Computed values

Sr₂SiTeSe₃ (P2₁/m, monoclinic) was studied in DFT-PBEsol, where its hole effective mass (harmonic mean over directions) equals 0.471 mₑ.
Pd₅Ag₂S (I4mm, tetragonal) was studied in MS-B86bl, where its calculated band-gap energy equals 0.0 eV.
Within DFT-r2SCAN, TiNi2Si3 (R3m) (at 4.5 GPa) is found to have an electronic density of states near the Fermi level (within about 0.2 eV) of 0.212 states/eV per atom.
Within rVV10, C₅H₄N₂O₂ (P2₁/m, monoclinic) (-2% uniaxial strain along [010]) (remark: doubtful) is found to have an effective mass of electrons of 2.97 mₑ.
Hf2TaTe6 (C2/m) was studied in DFT (LDA), where its calculated band-gap energy equals 0.0 eV.
Within PET-OMat-S (machine-learned potential), LaMgGa (P6₃/mmc, hexagonal) is found to have a mean atomic volume of 26 Å^3/atom. Measurements on LaMgGa (P-62m) find a volume of 25.56 Å³/atom (diffraction).
Within PET-OMat-S (machine-learned potential), Nb₄Ta₃Mo₂ (P3̄m1, trigonal) (at 8 GPa) is found to have a mean atomic volume of 17 Å^3/atom.
Co₃Ga₂Zn₂ (R3̄m, rhombohedral) was studied in PET-OMat-S (machine-learned potential), where its C44 equals 44.57 GPa, its Poisson's ratio from the Hill-averaged bulk and shear moduli equals 0.315, its aggregate compressional wave velocity V_P equals 5.072 km/s, its transverse elastic wave velocity in the polycrystal equals 2.634 km/s and its elastic-constant Debye temperature T_D equals 370.9 K.